DFT results

Crystal & Space group & Case & Theory & Result & measured \\
\hline
Ta5Nb5Ru2 & P2/m & 1 + 1 superlattice & GGA-PBEsol & density of states within about 0.4 eV of the Fermi level 0.721 states/eV per atom & - \\
ceria (CeO₂) & - & - & MACE-MPA-0 (machine-learned potential) & volume 14 Å³ per atom & volume = 13.19 Å³/atom (295 K, diffraction) \\